Simulation summary

We ran GGA-PBEsol on InAl3Ga3P4Sb3 (space group Cm) (remark: doubtful: the gap is so narrow that the bands may be inverted) and found that its harmonic mean of the directional hole effective masses is 0.299 mₑ. When GeAlSbSe (space group No. 156) is calculated with DFT-LDA, the mean atomic volume is 26 A^3/atom. When Bi₂In₄Ca (space group No. 12) is calculated with DFT-LDA, the enthalpy of formation is -0.2 eV per atom. We ran HSEsol on Sr2ScAg3 (space group P4/mmm) and found that its lowest zone-centre optic mode frequency (negative when imaginary) is 49.58 1/cm. When W₂Ta₂O₁₁ (space group No. 166) is calculated with MACE-MPA-0+D3(BJ) (machine-learned potential), the mean atomic volume is 16 A^3/atom. We ran r²SCAN on BaAuNaTeSe (space group No. 3) (-1.6% uniaxial strain along [010]) and found that its computed minimum direct band gap is 2.529 eV. We ran GGA-PBEsol on Mg₃CuNi₂ (space group No. 164) and found that its enthalpy of formation is -0.1 eV per atom. When unstrained BN (cubic, F-43m) is measured, the refractive index is 2.097 (at 712.5 nm, 300 K). When zinc-blende BN (+2.4% uniaxial strain along [111]) is calculated with HSE06+BSE, the refractive index n at 589 nm with electron-hole interaction is 2.248. When Co₃SnGe₂ (space group No. 191) is calculated with MS0, the mean atomic volume is 14 A^3/atom. We ran HSE on Cs2LiSbCl6 (space group Fm-3m) (on the lattice of Cs2LiYCl6) and found that its computed minimum direct band gap is 4.155 eV. When Sc2PbSb (space group R-3m) is calculated with GGA-PBEsol, the lowest zone-centre optic mode frequency (negative when imaginary) is 86.48 1/cm. When WCdBa₂O₆ (space group No. 87) is calculated with r²SCAN, the ρ is 7.534 g/cm3, the average nearest-neighbour interatomic distance is 2.138 Å, the unit-cell edge length a is 5.905 Å, the length of lattice vector c is 8.431 Å and the mean Cd-site bond distance (CN = 6) is 2.280 Å. When Ti2PtIrCu2Al2 (space group P-4m2) is calculated with SCAN, the computed bandgap energy is 0.0 eV. When Pt2AlGe (space group Pmc21) is calculated with DFT-LDA (remark: doubtful: it includes the strain energy of another functional's geometry), the ΔH_mix relative to PtGe (Pnma) and PtAl (Pnma) is -24.81 meV/atom. When LaNiIn2Si (space group Imm2) (on the lattice of LaPdIn2Si) is calculated with HISS, the mean density of states in a window of roughly ±0.2 eV centred on EF is 0.198 states/eV per atom. When GaLuO₃ (space group No. 167) is calculated with r²SCAN, the mean atomic volume is 11 A^3/atom. When ZnMg₃Si₂O₈ (space group No. 166) is calculated with HSE06+BSE, the lowest direct exciton binding energy is 0.637 eV and the refractive index n at 589 nm with electron-hole interaction is 1.754. We ran DFT-LDA on RuSc₄ (space group No. 87) (remark: doubtful: it includes the strain energy of another functional's geometry) and found that its enthalpy of formation is -0.2 eV per atom. When PtTiS₃Se (space group No. 156) (+1.6% biaxial strain in the (0001) plane, other dimensions held) is calculated with rVV10, the lowest zone-centre optic mode frequency (negative when imaginary) is 15.85 1/cm. We ran SevenNet-0 (machine-learned potential) on Co₅NbTi₄ (space group No. 123) and found that its mean atomic volume is 13 A^3/atom. We ran GGA-PBEsol on BiTlAg₂Cl₆ (space group No. 146) (+3% biaxial strain in the (0001) plane, other dimensions held) (remark: without LO-TO splitting) and found that its highest-frequency Γ mode without LO–TO splitting is 246 1/cm. We ran r²SCAN on VZr₂Ti (space group No. 216) (remark: doubtful) and found that its ρ is 5.820 g/cm3, its average nearest-neighbour interatomic distance is 2.965 Å, its unit-cell edge length a is 6.847 Å and its mean Zr-site bond distance (CN = 8) is 2.965 Å. When BiCdCs (space group No. 129) (+1.8% shear strain between [100] and [001]) is calculated with r²SCAN, the mean density of states in a window of roughly ±0.2 eV centred on EF is 0.097 states/eV per atom, the E_strain is 0.175 meV/atom and the σ_shear is 0.083 GPa. When unstrained MgGeO3 (Pbca) is measured, the optical gap is 5.68 eV (polycrystal, 295 K, diffuse reflectance). We ran mBJ on MgGeO₃ ilmenite (-0.5% uniaxial strain along [0001]) and found that its computed bandgap energy is 6.0 eV.